- Ga1 N1 Ti2 (R3m): HSE calculated bandgap 0.00 eV
- Cl4 K2 O2 Os1 (I4/mmm): HSE (remark: doubtful: the cells may differ in a second way, such as a distortion that only some of them made, so their differences needn't come from the stated change) calculated bandgap 3.46 eV
- Mg3Y3Pd2Au, (10-10) film, about 13 Å thick (on the ordered crystal's own axes): HSE calculated bandgap 0.00 eV
- Co1 Sn1 Zn1(010) surface (Ama2), film 8.1 angstroms in thickness: r²SCAN+rVV10 calculated bandgap 0.00 eV
- Al3 Fe4 Si1(110) surface (P4/mmm), film 9.9 angstroms in thickness: LDA calculated bandgap 0.00 eV
- Ca2 Ga2 La1 Zn2(11-20) surface (R-3m), film 4.4 angstroms in thickness: HSE calculated bandgap 0.00 eV
- C2 S1 Sb1 Zr4(11-20) surface (P-6m2), film 8.5 angstroms in thickness: GGA-PBEsol calculated bandgap 0.00 eV
- TiNiZnIn (F-43m), (110) surface, 8.7 Å film: r²SCAN calculated bandgap 0.00 eV
- Al1 Au2 Ca1 Ga1 (I-4m2): HSE calculated bandgap 0.00 eV
- Ca1 F2(311) surface (Fm-3m), film 21.2 angstroms in thickness: HSE calculated bandgap 7.60 eV; vs observed: bulk Ca1 F2 (Fm-3m): band gap 11.6 eV
- Al5 Co1 Pd4(110) surface (P4/mmm), film 8.5 angstroms in thickness: HSE calculated bandgap 0.00 eV
- O4 Ta1 Ti1, (010) film, thickness: approx. 11 Å, indexing: ordered cell, substitution: S for outermost O: HSE (remark: doubtful) calculated bandgap 1.39 eV
- P1 Sr2 (Fd-3m): MS-B86bl calculated bandgap 0.00 eV
- O1 Se2 (C2): HSE calculated bandgap 1.79 eV
- SrMgGe3 (Cmcm), (110) surface, 8.5 Å film: HSE calculated bandgap 0.00 eV
- Ba1 Bi1 Ir1 O6 Sr1 (P1): HSEsol (remark: doubtful) calculated bandgap 0.87 eV
- Ca2 Pd3, (110) film, roughly 9 Å in thickness, outermost Ca sites occupied by Ba: HSE calculated bandgap 0.00 eV
- rhombohedral BaBiO3(11-20) surface, film 9.3 angstroms in thickness: HSEsol calculated bandgap 1.54 eV
- Se2 Sn6 Te3 (C2/m): HSE calculated bandgap 0.00 eV
- Mg5Ga2 (C2/c), (001) surface, 11.3 Å film: LDA calculated bandgap 0.00 eV
- Ta3Nb3Co4Cu2 (I4/mmm): HSE12s calculated bandgap 0.00 eV
- VWAl (P3m1): r²SCAN calculated bandgap 0.00 eV
- Co1 Ni4 Pd1(11-20) surface (P3m1), film 6.3 angstroms in thickness: HSEsol calculated bandgap 0.00 eV
- TaSnS4 (P21/m), sheet, 2 layers: r²SCAN+rVV10 calculated bandgap 0.00 eV
- As1 Hf1 P1 Zr1(11-20) surface (P-6m2), film 5.5 angstroms in thickness: HSE calculated bandgap 0.00 eV
- Nb1 Sn2(100) surface (I4/mcm), film 10.3 angstroms in thickness: HSE calculated bandgap 0.00 eV; vs observed: bulk Nb1 Sn2 (Fddd): band gap 0 eV (a metal, no gap)
- Cs2 K2 Se1 Te1 (Imma): SOGGA11 (remark: doubtful: it relaxed to a cell whose proportions differ from the given one's by over 8%) calculated bandgap 2.52 eV
- Ti4N3 (I4/mmm): LDA (VWN) calculated bandgap 0.00 eV
- Al2 Ba2 Zn1(010) surface (Immm), film 13.7 angstroms in thickness: HISS+SOC calculated bandgap 0.00 eV
- Ta2VMo3 (P4/mmm): LDA calculated bandgap 0.00 eV
- Co4 Ga6 Sc1 Ti1 (Amm2): HSE calculated bandgap 0.00 eV
- N6 Sc1 Y5(010) surface (C2/m), film 5.1 angstroms in thickness: HISS calculated bandgap 0.55 eV